First-principles data

## MnIr3Al2 (P-3m1)
DFT-r2SCAN results
largest atomic moment: 3.79 μB
magnetisation: 0.00 T
size of the spin polarisation at Fermi level: 0.00 %
lead of parallel spins over the best other order: -34 meV per magnetic atom

## CoBeB (P-62m)
DFT-r2SCAN results
largest atomic moment: 0.87 μB
magnetisation: 0.00 T
size of the spin polarisation at Fermi level: 0.00 %
lead of parallel spins over the best other order: -9 meV per magnetic atom

## VS3 (P1)
DFT-r2SCAN results
largest atomic moment: 1.55 μB
magnetisation: 0.00 T

## Sr2W2O7 (C2/c)
r2SCAN+U results
largest atomic moment: 0.49 μB
magnetisation: 0.16 T
lead of parallel spins over the best other order: 4 meV per magnetic atom

## MnPd4 (I4/m)
DFT-r2SCAN results
largest atomic moment: 4.22 μB
magnetisation: 0.00 T
size of the spin polarisation at Fermi level: 0.00 %
lead of parallel spins over the best other order: -38 meV per magnetic atom

## SrIrO3 (Cmcm)
DFT-r2SCAN results
largest atomic moment: 0.40 μB
magnetisation: 0.00 T
lead of parallel spins over the best other order: -7 meV per magnetic atom

## Li2HfV6N9 (P6_3/mcm)
DFT-r2SCAN results
remark: the magnetic order is undecided
largest atomic moment: 0.16 μB
magnetisation: 0.00 T
size of the spin polarisation at Fermi level: 0.00 %
lead of parallel spins over the best other order: -2 meV per magnetic atom

## Cs2AgNiO4 (Amm2)
r2SCAN+U results
largest atomic moment: 0.86 μB
magnetisation: 0.00 T
lead of parallel spins over the best other order: -1 meV per magnetic atom

## Cu5Pt4O9 (I-42m)
r2SCAN+U results
largest atomic moment: 0.64 μB
magnetisation: 0.00 T
lead of parallel spins over the best other order: -26 meV per magnetic atom

## BaMn2O3 (Immm)
r2SCAN+U results
largest atomic moment: 4.03 μB
magnetisation: 0.00 T
lead of parallel spins over the best other order: -78.6 meV per magnetic atom
expt.: ordered moment 4.7 μB (for Mn, roughly, at 3 K, by neutron diffraction, on a powder)

## awaruite (FeNi3)
DFT-r2SCAN results
largest atomic moment: 3.19 μB
magnetisation: 1.43 T
size of the spin polarisation at Fermi level: 57 %
lead of parallel spins over the best other order: 112 meV per magnetic atom
expt.: ordered moment 3 μB (for Fe, ordered alloy, approximate value, neutron scattering), saturation magnetisation 1.265 T (300 K)

## V5O6 (P-1)
r2SCAN+U results
largest atomic moment: 1.99 μB
magnetisation: 0.00 T
lead of parallel spins over the best other order: -195 meV per magnetic atom

## Ti2O2Te (I4/mmm)
r2SCAN+U results
largest atomic moment: 0.72 μB
magnetisation: 0.00 T
lead of parallel spins over the best other order: -25 meV per magnetic atom

## V2SiO5 (Fddd)
r2SCAN+U results
largest atomic moment: 1.48 μB
magnetisation: 0.00 T
lead of parallel spins over the best other order: -101 meV per magnetic atom

## ZrCo2H4 (Fd-3m)
DFT-r2SCAN results
largest atomic moment: 0.85 μB
magnetisation: 0.44 T
size of the spin polarisation at Fermi level: 100 %
lead of parallel spins over the best other order: 72 meV per magnetic atom

## NiIrO4 (Cmmm)
DFT-r2SCAN results
largest atomic moment: 1.47 μB
magnetisation: 0.00 T
size of the spin polarisation at Fermi level: 0.00 %
lead of parallel spins over the best other order: -16 meV per magnetic atom